Calculated properties

With r2SCAN, we obtain for orthorhombic Ba2GaSn2 (Amm2) an energy of formation of -0.6 eV per atom.

Calculations on TiPd9Sn2 (P4/mmm) with r2SCAN yield a nearest neighbours (Pd–Pd) of 2.73 Å, a nearest neighbours (Ti–Pd) of 2.73 Å and a nearest neighbours (Pd–Sn) of 2.81 Å.

With r2SCAN shifted to the HSE06 gap, we obtain for monoclinic K4U3O8(AsO4)2 (P21/c) an onset of direct absorption at 1 per μm of 4.03 eV, a calculated onset above band gap of 0.03 eV, an onset of direct absorption at 10 per μm of 4.47 eV, a direct absorption at 589 nm of 0.00 per μm and an efficiency of an ideal solar cell 0.5 μm thick by direct absorption of 0.0 %.

Calculations on LiMnO2 (Pmmn) with r2SCAN+U yield a largest spin moment within a sphere of 3.27 μB. In experiments on it, the ordered moment is 3.69 μB (for Mn, 11 K, neutron powder diffraction).

Calculations on CrTaO4 (P2/c) with r2SCAN+U yield an energy above hull of 0.0 meV/atom, a density of 7.69 g/cm³ and a formation energy with spin-orbit coupling of -2.877 eV/atom.

With r2SCAN, we obtain for orthorhombic SrLaAg3 (Cmcm) a bulk modulus of 45 GPa.

Calculations on orthorhombic BaPtZn3 (Imma) with r2SCAN yield a reflectance (450 nm) of 42 %, a reflectance (550 nm) of 43 %, a reflectance (633 nm) of 44 % and a reflectance (650 nm) of 45 %.

Calculations on hexagonal Mg4Pd2InAl (P-6m2) with r2SCAN yield a wavelength (dip in reflectance) of 460 nm and a reflectance (dip in reflectance) of 50 %.

With r2SCAN, we obtain for monoclinic CrAu8Zn2 (C2/m) a states at the Fermi level per eV per atom of its element (Cr 3d) of 0.62, a states at the Fermi level per eV per atom of its element (Au 5d) of 0.076 and a states at the Fermi level per eV per atom of its element (Zn 3d) of 0.005.

Calculations on hexagonal YCo3Ga2 (P-62m) with r2SCAN yield a mean Bader charge (Y) of 1.71 e, a mean Bader charge (Co) of -0.42 e and a mean Bader charge (Ga) of -0.22 e.

Calculations on C2H12N2O16S3U2 (P1) with r2SCAN+rVV10 shifted to the HSE06 gap yield a refractive index at 589 nm (at 20° from b) of 1.69, a refractive index at 589 nm (at 20° from c) of 1.69 and a refractive index at 589 nm (nearly perpendicular to the bc plane) of 1.73.

Calculations on Ni12SnGe3 (P4/mmm) with r2SCAN yield a volume of 11 Å³ per atom.

With r2SCAN, we obtain for Ca2Pt2Zn (C2/c) a states at the Fermi level per eV per atom of its element (Ca 3d) of 0.24, a states at the Fermi level per eV per atom of its element (Pt 5d) of 0.14 and a states at the Fermi level per eV per atom of its element (Zn 3d) of 0.009.

With r2SCAN+SOC, we obtain for trigonal Rb3Bi2Br3Cl6 (P321) a valence spin splitting of 0.00 meV, a valence spin splitting coefficient α of 0.08 eV Å, a conduction spin splitting of 17 meV and a conduction spin splitting coefficient α of 0.30 eV Å.

Calculations on triclinic Gd2Ge2O7 (gadolinium digermanate) (P1) with r2SCAN yield a shear modulus of 47.6 GPa, a Young's modulus of 126 GPa, a Poisson ratio of 0.33, a density of 6.63 g/cm³, a hydrostatic bulk modulus of 119 GPa and a universal anisotropy index of 0.85. When Gd2Ge2O7 (phase not stated) is measured, the density is 6.7 g/cm³.

With r2SCAN, we obtain for tetragonal SrPdGa3 (I4mm) a mean Bader charge (Sr) of 1.38 e, a mean Bader charge (Pd) of -1.02 e and a mean Bader charge (Ga) of -0.12 e.

Calculations on orthorhombic Sc2Ni3Si2 (Pbam) with r2SCAN yield a plasma frequency of 2.33 eV, a rms Fermi velocity of 3.03 ×10⁵ m/s, a resistivity times mean free path of 29.6 ×10⁻¹⁶ Ω m², a lowest plasma frequency of 1.72 eV, a highest plasma frequency of 3.04 eV and a resistivity times mean free path along best axis of 18.0 ×10⁻¹⁶ Ω m².

With r2SCAN, we obtain for tetragonal Sr2Ir3PdAs4 (P-4m2) a field gradient Vzz (Sr) of -0.86 ×10²¹ V/m², a field gradient's asymmetry (Sr) of 0.81, a quadrupole coupling size (Sr) of 6.38 MHz and a highest NQR line (Sr) of 1.00 MHz.

Calculations on monoclinic LiCa2LaTe4 (P2/m) with r2SCAN+rVV10 yield a hole mass (at 6° from the normal to the bc plane) of 0.45 m_e, a hole mass (at 6° from c) of 1.0 m_e and a hole mass (along b) of 1.3 m_e.

With r2SCAN, we obtain for hexagonal HfTiCSe (P-6m2) a reflectance (450 nm) of 30 %, a reflectance (550 nm) of 41 %, a reflectance (633 nm) of 48 % and a reflectance (650 nm) of 49 %.

Calculations on monoclinic Na2FePdO4 (P2/m) with r2SCAN+U yield a states at the Fermi level per eV per atom of its element (Fe 3d) of 0.005, a states at the Fermi level per eV per atom of its element (Pd 4d) of 0.13 and a states at the Fermi level per eV per atom of its element (O 2p) of 0.038.

Calculations on rhombohedral RbGdTeS (R3m) with r2SCAN+rVV10 yield a volume of 32 Å³ per atom.

Calculations on tetragonal Fr4RhO5 (I4) with HSE06 yield a calculated least direct gap of 2.11 eV.

With r2SCAN+rVV10 shifted to the HSE06 gap, we obtain for monoclinic K2CeDySe4 (P2/m) a refractive index at 589 nm (perpendicular to the ab plane) of 2.08, a refractive index at 589 nm (along b) of 2.21 and a refractive index at 589 nm (along a) of 2.21.